formula, space group, case, method, remark, result, experiment
CoCu2Al3, Fmm2, pressure: 5 GPa, PBEsol, -, a-axis lattice constant 4.613 Å; lattice parameter b 8.808 Å; lattice constant c 7.544 Å; calculated density 5.785 g/cc; average nearest-neighbor distance 2.407 Å; shortest Co–X distance (X in the first shell) 2.506 Å, -
Y2Sc2InN5, R3m, -, SevenNet-l3i5 (machine-learned potential), -, formation energy from the elements -1.39 eV/atom, -
LaAgPbSb, P4/nmm, -, PBE, -, density of states N(E) averaged over approximately EF ± 0.2 eV 0.608 states/eV per atom, -
Hf3Si3N8, Pm, -, PBE, doubtful: it includes the strain energy of another functional's geometry, formation energy from the elements -1.06 eV/atom, -
TaWCo6, P-6m2, (10-10)-plane biaxial strain: +1%, EAM (force field), -, strain energy Es -1.593 meV per atom; average in-plane stress (σxx + σyy)/2 (tensile > 0) -0.397 GPa, -
B2PN, -, sheet, LAK, -, calculated smallest valence-to-conduction band gap at the same k-point 2.210 eV, -
TiTaAl6, C2/m, (001)-plane biaxial strain: +2%, optB88-vdW, -, density of states N(E) averaged over approximately EF ± 0.2 eV 0.300 states/eV per atom, -
tetragonal WSi2, I4/mmm, (001)-plane biaxial strain: -1%, PET-OMat-S (machine-learned potential), -, strain energy Es 4.293 meV per atom; average in-plane stress (σxx + σyy)/2 (tensile > 0) -5.046 GPa, -
MnZn, Pm-3m, in the AgZn lattice, PBE, -, density of states N(E) averaged over approximately EF ± 0.2 eV 0.793 states/eV per atom; average Fermi velocity 3.833 10⁵ m/s; spin polarisation of the electronic states near the Fermi level -52.41 %; largest local magnetic moment (spin contribution) 3.510 μB, "unstrained Mn0.50Zn0.50 (alloy, β1, CsCl type, Pm-3m): ordered moment = 3.4 μB (for Mn, canted, total Mn moment, neutron diffraction)"
VTe2, -, "sheet, in the MoTe2 lattice", RPBE, -, largest local magnetic moment (spin contribution) 1.023 μB, -
Sr2CaF6, Immm, pressure: 15 GPa, PBE+D4, doubtful, direction-averaged hole mass mh (harmonic mean) 2.316 m0, -
antifluorite Mg2Sn, Fm-3m, -, MS2, without LO-TO splitting, maximum zone-center phonon frequency (no LO-TO splitting) 214 cm-1, "highest zone-centre phonon = 221 cm⁻¹ (antifluorite, ceramic, 300 K, Raman spectroscopy)"
WMoN2Br2, P-6m2, -, LAK, -, calculated Eg 0.00 eV, -
ScAu2, P6/mmm, at 3 GPa, MACE-MPA-0 (machine-learned potential), -, volume per atom 19.1 Å3/atom, -
AlTaO4, C2/m, (001)-plane biaxial strain: -1.5%, PBE, -, calculated Eg 4.10 eV, -
AuMnSb, I-4m2, -, LAK, -, formation energy from the elements -0.18 eV/atom, -
LaEuP2O8, I-4m2, -, PBEsol, -, density of states N(E) averaged over approximately EF ± 0.4 eV 0.712 states/eV per atom; spin polarisation of the electronic states near the Fermi level 93.89 %; largest local magnetic moment (spin contribution) 6.025 μB, -
2H-Ag, -, -, GFN1-xTB (tight binding), -, "C44 25.14 GPa; Poisson's ratio (Hill) 0.394; speed of sound (longitudinal, polycrystalline) 3.937 km/s; polycrystalline shear wave velocity 1.648 km/s; Debye temperature ΘD from the average sound velocity 208.2 K", "Ag (Fm-3m): Poisson's ratio = 0.36 (polycrystal, 298 K), longitudinal speed of sound = 3.7 km/s (isotropic material), transverse speed of sound = 1.66 km/s (polycrystal), Debye temperature = 225 K (compiled low-temperature limit)"
La2Ag17, R-3m, -, optB88-vdW, -, density of states N(E) averaged over approximately EF ± 0.4 eV 0.475 states/eV per atom, -
Mn5Pt2Pd3, P2/m, "+3.6% biaxial strain in the (010) plane, other dimensions held", PBE, -, average nearest-neighbor distance 2.765 Å; shortest Pt–X distance (X in the first shell) 2.753 Å; longest Pt bond length in the first coordination shell 3.104 Å, -
MoSSe, P-3m1, +3% axial strain in the [0001] direction, PET-OMAD-S+D3(BJ) (machine-learned potential), -, volume per atom 17.9 Å3/atom, -
β-Sn3N4, P63/m, -, r²SCAN+D3(BJ), without LO-TO splitting, maximum zone-center phonon frequency (no LO-TO splitting) 786 cm-1, -
Ba2OI2, Cmmm, -2% axial strain in the [010] direction, WC, -, calculated Eg 2.58 eV, -
NbMo3C2N2, P3m1, (0001)-plane biaxial strain: +3.6%, PET-MAD-S 1.6 (machine-learned potential), -, strain energy Es 41.21 meV per atom; average in-plane stress (σxx + σyy)/2 (tensile > 0) 16.87 GPa, -
Li5NCl2, R-3m, -1.5% uniaxial strain along [1-100], r²SCAN, -, ⟨ε⊥⟩ 0.301 %, -
Ga2AlPAs2, Cm, (001)-plane biaxial strain: +1%, PBEsol, -, longest Ga bond length in the first coordination shell 2.469 Å; ε⊥ (normal to the (001) plane) -0.757 %, -
ordered Si0.5Ge0.5, Pmma, -1.6% axial strain in the [001] direction, PBEsol, -, longest Ge bond length in the first coordination shell 2.437 Å; ⟨ε⊥⟩ 0.463 %, -
ordered W0.5Mo0.5, Cmme, "+3% equibiaxial strain in (100), other strain components zero", r²SCAN, doubtful, strain energy Es 56.34 meV per atom, -
Cd4SSe2Te, P3m1, (0001)-plane biaxial strain: +2%, PET-OMAD-S (machine-learned potential), without LO-TO splitting, maximum zone-center phonon frequency (no LO-TO splitting) 263 cm-1, -
Co3Pt2Ni3, P-4m2, -, EAM (force field), -, lowest optical phonon frequency at Γ (imaginary shown as negative) 91.50 cm-1, -
BiSb7Te12, R3m, -, PBE+D3, -, volume per atom 33.0 Å3/atom, -
ZrTiCo2Bi2, P-4m2, -, LDA, -, volume per atom 18.1 Å3/atom, -